First-principles data

- paolovite (Pd2Sn): HSE06 D(E) averaged from about 0.4 eV below to about 0.4 eV above E_F 0.275 states/eV per atom
- WTe2 (P-6m2): HISS (remark: doubtful) harmonic average of the effective mass of holes over crystal directions 0.504 m₀
- Hf5S8Se2 (P3m1), neutral S-site vacancy (site 2 of 8), 45-atom cell: r2SCAN+D3(BJ) mean radial shift ⟨Δr⟩ of the defect's first neighbours (negative if inward) 0.335 Å, largest displacement of a host atom 0.353 Å
- Mg2Zn2Sn3HgTe8 (C2): PBEsol (remark: doubtful: the cell and its end members may not have kept one structure) ΔH_mix relative to MgZnHg2Te4 (I-42m) and MgZnSn2Te4 (I-42m) 9.654 meV/atom
- ZrHfTa3Co (I4/mmm): HSE06 (remark: doubtful: it includes the strain energy of another functional's geometry) ΔH_f 0.17 eV per atom
- InGa4P4As (Cm), (010) facet, 7.9 Å film: LDA ionization energy 5.47 eV
- PtNi2Ge4 (R-3m), (10-11) facet, 9.8 Å film: PBEsol D(E) averaged from about 0.2 eV below to about 0.2 eV above E_F 0.438 states/eV per atom
- Sr2SnGe2 (P4/mbm), neutral Sn-site vacancy, 30-atom cell: r2SCAN D(E) averaged from about 0.4 eV below to about 0.4 eV above E_F 0.477 states/eV per atom
- Ga2Al3P5 (R3m), (11-20) facet, 7.7 Å film: PET-OMAD-S (machine-learned potential) surface energy per unit area 0.96 J/m2
- Y2Co3Ge (P63/mmc): PET-OMat-S (machine-learned potential) bulk modulus B 115 GPa
- Au8Zn2Sn (C2/m), (100) facet, 21.2 Å film: vdW-DF-cx D(E) averaged from about 0.2 eV below to about 0.2 eV above E_F 0.270 states/eV per atom
- Ir3B2 (Fdd2), neutral N interstitial, 30-atom cell: TASK D(E) averaged from about 0.4 eV below to about 0.4 eV above E_F 0.417 states/eV per atom
- NaAcPb2S4 (I4/mmm), (100) facet, 11.8 Å film: r2SCAN electron affinity χ 2.51 eV
- langasite Ba3Fe3Si2NbO14: PBEsol (remark: not the ground state) maximum atom-resolved spin moment 3.683 Bohr magnetons; vs measured: ordered moment = 4.04 μB (for Fe, at 1.5 K, by neutron diffraction, on a powder)
- G-phase Ti6Ni7Al16, neutral Ti-site vacancy, 29-atom cell: HSE06 D(E) averaged from about 0.4 eV below to about 0.4 eV above E_F 0.329 states/eV per atom
- MgZn2WO6 (R3), neutral W-site vacancy, 40-atom cell: PBEsol total spin moment per cell 6 Bohr magnetons, maximum atom-resolved spin moment 0.616 Bohr magnetons
- GaAl3P3As (P3m1), (11-20) facet, 9.7 Å film: r2SCAN+D4 ionization energy 5.83 eV
- ScAgF4 (P21/c), (010) facet, 12.9 Å film: AM05 (remark: doubtful: it includes the strain energy of another functional's geometry) surface energy per unit area 0.55 J/m2
- InSn2Sb (I-42d): PBEsol D(E) averaged from about 0.2 eV below to about 0.2 eV above E_F 0.062 states/eV per atom
- D022 TiAl3, Mn incorporated on the Ti sublattice, 1 in 9: HISS (remark: doubtful) total spin moment per cell 4.644 Bohr magnetons
- Y8IrZn2 (P-1), neutral Zn vacancy, 33-atom cell: rev-vdW-DF2 D(E) averaged from about 0.4 eV below to about 0.4 eV above E_F 0.965 states/eV per atom
- FeCr2S4 (C2/m): PBEsol V/N 12.9 Å^3/atom; vs measured: FeCr2S4 (Fd-3m): volume = 17.83 Å³/atom (diffraction)
- Sn5Si4Ge (Cm): PBEsol ΔH_f 0.12 eV per atom
- Na4MoN2O2 (P-1), neutral O-site vacancy (4-fold site), 36-atom cell, from the pure elements: mBEEF (remark: doubtful: it includes the strain energy of another functional's geometry) formation energy 5.30 eV